Computed values

ZnBe2Te3 in Imm2 was studied in HSE06, where its mean atomic volume equals 24.4 A^3/atom.

chalcopyrite magnesium silicon arsenide(110) surface in I-42d was studied in r2SCAN+rVV10, where its specific surface energy equals 0.85 J/m^2.

Within HSE06, monoclinic Ga4NbO8 in C2/m is found to have a calculated band-gap energy of 1.47 eV.

Within r²SCAN, rhombohedral Rh2PtSn4 in R-3m is found to have a mean atomic volume of 20.4 A^3/atom.

monoclinic NiIrIn in C2/m was studied in r²SCAN, where its largest site-resolved magnetic moment equals 0.79 μ_B, its magnetization equals 0.15 T, its absolute spin polarisation at the Fermi level equals 34 % and its magnetic energy difference ΔE = E_other − EFM (lowest-energy other order) equals 10 meV per magnetic atom.

Within r²SCAN, hexagonal Lu2CBi in P63/mmc is found to have an incompressibility of 92 GPa.

Within DD-RSH-CAM, as a correction to r2SCAN, monoclinic BaGa4O7(001) surface in C2/c (remark: about 1.2 eV less on a face of like energy) is found to have an IP (DD-RSH-CAM) of 8.55 eV and an EA (DD-RSH-CAM) of 2.22 eV.

Within r2SCANh, LiZnP in F-43m is found to have a mean atomic volume of 15.5 A^3/atom. Experimentally, it has a volume of 16.08 Å³/atom (diffraction).

monoclinic NaYI4 in P2/c was studied in r²SCAN, where its mean atomic volume equals 42.0 A^3/atom.

monoclinic CaCe3Se4 in C2/m was studied in r2SCAN+rVV10, where its magnetic moment per atom equals 0.00 Bohr magnetons per atom.

cubic Sc2O3 in Ia-3 was studied in HSE06, where its calculated smallest direct gap equals 5.69 eV. Measurements on it find a band gap of 6.0 eV (approximate).

Within r²SCAN, galaxite (manganese(II) aluminate) is found to have an incompressibility of 200 GPa. In the lab, it shows a bulk modulus of 200 GPa (single crystal, Brillouin scattering).

Within G0W0@r2SCAN, cubic CaSnF6 in Fm-3m is found to have a calculated fundamental band gap from G₀W₀ of 11.03 eV.

HoZnIn in P63/mmc was studied in r²SCAN (remark: 4f levels left out), where its calculated band-gap energy equals 0.00 eV.

Within r2SCAN+rVV10, cubic Sr3Hg3Bi4 in I-43d is found to have a magnetic moment per atom of 0.00 Bohr magnetons per atom.

Ag_i in tetragonal dysprosium orthoniobate (DyNbO4) in I41/a was studied in the study of a defect in HSE06 (with r2SCAN's lattice and size correction) (remark: 4f levels left out), where its donor level below the CBM (HSE06) equals 1.27 eV, its HSE06 defect acceptor level above the VBM equals 4.65 eV and its min(ET − EV, EC − ET) for the deepest defect level in HSE06 equals 1.44 eV.